## altaite (PbTe)
r²SCAN results
calculated band gap: 1.09 eV
experiment: band gap = 0.31 eV (cubic, 298 K)

## ZnInAsSe (No. 160)
GW (G0W0 from HSE06) results
calculated band gap: 1.26 eV

## Fe2ZnSi (P4/mmm)
PBEsol+SOC results
density of states within about 0.4 eV of the Fermi level: 0.959 states/eV per atom
largest spin moment on one atom: 0.710 μB
largest orbital moment on one atom, in size: 0.032 μB

## Pt4NiCu3 (No. 123)
SevenNet-0 (machine-learned potential) results
formation energy: -0.15 eV per atom

## Mg2RuAg (No. 123)
r²SCAN results
density: 6.653 g/cm³
mean distance to the nearest neighbour: 2.763 Å
lattice constant a: 4.318 Å
lattice constant c: 3.448 Å
mean distance from Ag to its 12 nearest neighbours: 2.860 Å

## LaAg2AlPb (No. 107), superlattice with a 1 + 1 repeat
MS-PBEl results
density of states within about 0.4 eV of the Fermi level: 0.392 states/eV per atom

## MgPb2SnSe4 (C2/m)
r²SCAN results
mean electron effective mass: 0.23 electron masses

## ZnO
GGA-PBEsol results
volume: 11.8 Å³ per atom
experiment: volume = 11.90 Å³/atom (293 K, diffraction)

## Ru2NiPt8Au (No. 25), superlattice with a 2 + 2 repeat
GGA-PBEsol results
density of states within about 0.4 eV of the Fermi level: 1.480 states/eV per atom
spin polarisation near the Fermi level: -6.88 %
largest spin moment on one atom: 0.705 μB

## SrNi3 (No. 166)
WC results
density of states within about 0.4 eV of the Fermi level: 1.226 states/eV per atom

## Pd2AgSn (Fm-3m)
PET-MAD-S 1.6 (machine-learned potential) results
bulk modulus: 127 GPa

## Li2Au2Ni (Pmmn), 2 + 2 superlattice
SevenNet-l3i5 (machine-learned potential) results
formation energy: -0.25 eV per atom

## ordered HfNbCSe0.5S0.5 (No. 187), superlattice with a 1 + 1 repeat
r²SCAN results
density: 9.538 g/cm³
mean distance to the nearest neighbour: 2.361 Å
lattice constant a: 3.383 Å
lattice constant c: 11.91 Å
mean distance from S to its 6 nearest neighbours: 2.670 Å
mean distance from Se to its 6 nearest neighbours: 2.719 Å

## La2Y2PTeSe2 (No. 10), superlattice with a 2 + 2 repeat
r²SCAN results
mean distance from La to its 6 nearest neighbours: 3.085 Å
mean distance from Y to its 6 nearest neighbours: 2.952 Å

## VSe2H, 2D slab, 180°-twisted bilayer, Se-on-Se stacking
r²SCAN results
ionization potential: 5.87 eV

## Gd4BiSbO4 (No. 123), superlattice with a 1 + 1 repeat
r²SCAN results
longitudinal speed of sound in a polycrystal: 3.809 km/s
transverse speed of sound in a polycrystal: 2.049 km/s
elastic Debye temperature: 248.6 K